Q: What does DFT (PBEsol) give for PdBi intermetallic in P21/c, no. 14?
A: The net magnetic moment is 0.0 μB/atom.

Experimentally, ZnS (phase not stated) has a formation enthalpy of -206 kJ/mol (298 K).
Q: What does r2SCAN meta-GGA give for zinc(II) sulfide (ZnS) in R3m, no. 160?
A: The formation energy is -1.0 eV/atom.

Q: What does G0W0 from r2SCAN give for yttrium indium selenide (YInSe2) in R-3m, no. 166 (start: r²SCAN)?
A: The least direct gap by G0W0 from r2SCAN is 2.76 eV and the excess of the least direct gap over the band gap by G0W0 from r2SCAN is 1.02 eV.

Measurements on Nb3Ge (Pm-3n) find a density of 8.47 g/cm³ (β-W type, X-ray density).
Task: estimate the r2SCAN meta-GGA result for A15 triniobium germanide.
Answer: density 8.57 g/cm³, energy above competing phases 50 meV/atom, cohesive energy 6.11 eV/atom and states at Fermi level 1.33 per eV per atom

Q: What does r2SCAN+rVV10 give for the (101) surface of Ag2CrCl6 in P-1?
A: The work function is 6.9 eV.

Q: What does Meep, on r2SCAN give for Tb3Co2Ge3 in Cmcm?
A: The wire-grid extinction ratio at 365 nm is 27.8 dB and the wire-grid transmittance at 365 nm is 65 %.

Task: estimate the HSE06 hybrid DFT result for Zn2GeSiN4 in Pmn21, no. 31.
Answer: computed least direct gap 3.51 eV and computed band gap with spin-orbit coupling 3.48 eV

Experiment gives Y6WO12 (R-3) a volume of 13.48 Å³/atom (diffraction).
Q: What does HSE06 hybrid DFT give for Y6WO12 in R-3?
A: The volume is 13 Å³/atom.

Task: estimate the r2SCAN meta-GGA result for hafnium aluminum carbide (Hf3Al3C) in Fd-3m, no. 227.
Answer: density 9.10 g/cm³, energy above competing phases 84 meV/atom, cohesive energy 5.94 eV/atom and states at Fermi level 0.66 per eV per atom

Q: What does HSE06 hybrid DFT give for Sr14Nb6O29 in P1?
A: The electronic permittivity is 3.48, the lowest optical vibration at Γ is 31 cm⁻¹ and the highest vibration at Γ, with the longitudinal shift is 868 cm⁻¹.

Task: estimate the HSE06 hybrid DFT result for yttrium scandium oxide (Y7ScO12) in C2/c, no. 15.
Answer: computed least direct gap 5.54 eV

Task: estimate the r2SCAN meta-GGA result for Ag2MgSiSe3S in Pc.
Answer: bulk modulus 53 GPa

Q: What does r2SCAN meta-GGA give for Sc5SiTe4 in I4/m, no. 87 (remark: the magnetic order is undecided)?
A: The net magnetic moment is 0.1 μB/atom.

Task: estimate the HSE06 hybrid DFT result for rubidium arsenide (Rb2As3) in Fmmm, no. 69.
Answer: computed least direct gap 0.94 eV

Q: What does r2SCAN meta-GGA give for titanium molybdenum carbide (TiMo2C2) in C2/c, no. 15?
A: The root-mean-square Fermi velocity is 3.83 10⁵ m/s, the plasma frequency along a is 3.55 eV, the plasma frequency along b is 3.52 eV and the plasma frequency along c is 3.79 eV.

Q: What does r2SCAN meta-GGA give for strontium vanadium oxide (SrV3O7) in Pmmn, no. 59?
A: The density is 3.93 g/cm³, the energy above competing phases is 19 meV/atom and the cohesive energy is 6.08 eV/atom.

Task: estimate the BSE on r2SCAN result for anticotunnite rubidium sulphide.
Answer: linear dichroism of the S K edge 0.07 Mb and depth of the S K edge's first peak under the conduction band by the Bethe-Salpeter equation -0.3 eV

Q: What does r2SCAN, from the optical spectrum give for Na2Sr2Cd15 intermetallic in R-3m, no. 166?
A: The plasma energy of the free electrons is 4.86 eV.

Task: estimate the Meep, on r2SCAN result for LaRhCu intermetallic in Imma, no. 74.
Answer: wire-grid extinction ratio at 365 nm 33.4 dB and wire-grid transmittance at 365 nm 66 %

Task: estimate the r2SCAN meta-GGA result for the (2 0 1) facet of PrCu4Al intermetallic in Cmmm, no. 65.
Answer: work function 3.7 eV

Q: What does r2SCAN meta-GGA give for the (10-11) surface of C14 ScFe2 in P63/mmc?
A: The surface energy is 2.1 J/m2.

Q: What does r2SCAN meta-GGA give for yttrium germanide (Y11Ge10) in I4/mmm, no. 139?
A: The formation energy is -1.0 eV/atom.

Task: estimate the Boltzmann equation in r2SCAN result for bismuth indium telluride (BiInTe2) in R-3m, no. 166 (temperature: 300) (remark: without scattering by electrons).
Answer: mean lattice thermal conductivity at 300 K by the Boltzmann equation in r2SCAN 0.96 W/(m K), lattice thermal conductivity in its worst direction at 300 K by the Boltzmann equation in r2SCAN 0.80 W/(m K) and ratio of the best direction's lattice thermal conductivity to the worst's at 300 K by the Boltzmann equation in r2SCAN 1.30

In the lab, K4BeAs2 (R-3m) shows a volume of 34.33 Å³/atom (diffraction).
Q: What does r2SCAN meta-GGA give for potassium beryllium arsenide (K4BeAs2) in R-3m, no. 166?
A: The volume is 34 Å³/atom.